Computed values

Calculations on Cs₃NbAl₂Ge₃ [P6̄2m] with DFT-PBEsol (remark: doubtful: it includes the strain energy of another functional's geometry) yield a formation energy of 0.21 eV per atom.
With PBE+D3(BJ), we obtain for AlTaCl₈ [P2] (remark: doubtful) a hole mass (harmonic mean over directions) of 5.103 m_e.
Calculations on CoZr3Ni2Si3 [P3m1] (-2% biaxial strain in the (0001) plane) with DFT-PBE yield a strain normal to the (0001) plane of 2.637 %.
Calculations on K₂S₃ [Cmc2₁] (+3% biaxial strain in the (001) plane) with DFT-PBEsol yield a lattice constant a of 7.379 Å, a lattice constant b of 10.30 Å, a lattice constant c of 7.148 Å, a density of 2.132 g/cm³, a mean distance to the nearest neighbour of 2.517 Å and a shortest distance from K to its first shell of neighbours of 3.137 Å. As measured, K2S3 (Cmc21) has a = 7.309, b = 9.914, c = 7.473 Å (diffraction, on the paper's own axes). As measured, unstrained K2S3 (Cmc21) has a density of 2.14 g/cm³.
Calculations on Sc₂InAlN₄ [P4/mmm] with PET-OMAD-S (machine-learned potential) yield a volume of 11.0 Å³ per atom.
Calculations on Sn2HfZrO6 [P4mm] with DFT-PBE yield a theoretical smallest direct gap of 2.110 eV.
Calculations on Y2PF3 [Cmmm] with DFT (r2SCAN) yield a theoretical smallest direct gap of 1.220 eV.
Calculations on LiNbO₃ [C2/m] (+2% biaxial strain in the (001) plane) with DFT-PBE yield an energy relative to the unstrained cell of 5.745 meV/atom and a mean in-plane stress, positive in tension of 3.725 GPa.